Calculated properties

crystal  symmetry  case  experiment  theory  remark  result
HfAuMg2  F-43m  -  -  SevenNet-l3i5 (machine-learned potential)  without LO-TO splitting  highest-frequency Γ mode without LO–TO splitting 242 cm⁻¹
K6OTe2  Fm-3m  -  -  HSE06  -  calculated band-gap energy 2.14 eV
Y2NiZn  Fm-3m  -  -  BLYP  -  heat of formation -0.43 eV per atom
Th2N2Se  P-3m1  -  -  r2SCAN  -  static k value 21.5
TiFeIrIn  F-43m  -  -  SCAN  -  heat of formation -0.43 eV per atom
Sn3SiGe4  Cm  -  -  LDA  -  mean atomic volume 25.6 A^3/atom
rhombohedral indium zinc sulfide  R3m  -  band gap 2.86 eV (300 K, direct, allowed, optical)  HSEsol  -  calculated Eg^dir 1.078 eV
Ag3CoC6As6  P-31m  -  -  LDA  doubtful: it relaxed to a cell whose proportions differ from the given one's by over 8%  heat of formation 1.48 eV per atom
In3N2P  P3m1  uniaxial strain ∥ [11-20]: +2%  -  r2SCAN  without LO-TO splitting  highest-frequency Γ mode without LO–TO splitting 547 cm⁻¹
PbSnSi2S6  P312  -  -  rVV10  -  elastic constant C33 34.97 GPa; elastic constant C44 0.88 GPa; Poisson's ratio (Hill) 0.356
TaNO  I41md  +1.5% biaxial strain in the (001) plane, other dimensions held  unstrained TaNO (P21/c): band gap 2.5 eV  HSE06  -  calculated band-gap energy 2.54 eV
ZrSn  P4/mmm  -  -  HSE06  -  electronic density of states near the Fermi level (within about 0.2 eV) 0.392 states/eV per atom
ordered Rb0.5Cs0.5Au2P  I-4m2  -  -  GW (G0W0@r²SCAN)  -  calculated band-gap energy 1.40 eV
LiGeNO  Pmmn  -  -  SCAN+rVV10  doubtful: the cell isn't fully relaxed  mean atomic volume 8.6 A^3/atom
Pd5TlAs  P4/mmm  -  -  HSE06  -  wavenumber of the lowest-lying optical phonon at the Brillouin zone centre (negative if imaginary) 77.73 cm⁻¹
LuFrO2  P6_3/mmc  -  -  PET-MAD-S 1.6 (machine-learned potential)  -  elastic constant C44 21.68 GPa; Poisson's ratio (Hill) 0.307; longitudinal sound speed in the polycrystalline material 4.116 km s⁻¹; transverse elastic wave velocity in the polycrystal 2.174 km s⁻¹; Debye temperature from elastic constants 272.1 K
ordered Ba0.5Ca0.5F  R-3m  -  -  SevenNet-l3i5+D3(BJ) (machine-learned potential)  -  heat of formation -2.92 eV per atom
chalcopyrite copper indium disulfide  I-42d  +3% equibiaxial strain in (001)  unstrained CuInS2 (I-42d): volume 21.20 Å³/atom (diffraction)  LDA  -  mean atomic volume 20.6 A^3/atom
ordered Ga0.875Al0.125S  P3m1  uniaxial strain ∥ [11-20]: +0.5%  -  PET-MAD-S 1.6+D3(BJ) (machine-learned potential)  without LO-TO splitting  highest-frequency Γ mode without LO–TO splitting 445 cm⁻¹
PbNi5  R32  -  -  MACE-MPA-0 (machine-learned potential)  -  elastic constant C44 42.58 GPa; Poisson's ratio (Hill) 0.357; longitudinal sound speed in the polycrystalline material 4.483 km s⁻¹; transverse elastic wave velocity in the polycrystal 2.111 km s⁻¹; Debye temperature from elastic constants 302.4 K
Cd2OS  P3m1  at p = 1 GPa  -  LDA  without LO-TO splitting  highest-frequency Γ mode without LO–TO splitting 438 cm⁻¹
VHf2CN2  Cm  -  -  PET-OMat-S (machine-learned potential)  -  wavenumber of the lowest-lying optical phonon at the Brillouin zone centre (negative if imaginary) 124.9 cm⁻¹
rock-salt TiN  Fm-3m  -  -  PBEsol  -  electron-phonon coupling constant λ 0.672; conduction-electron mean free path at room temperature 4.349 nm
Ir2SrSi2  I4/mmm  -  -  LDA  -  mean atomic volume 17.0 A^3/atom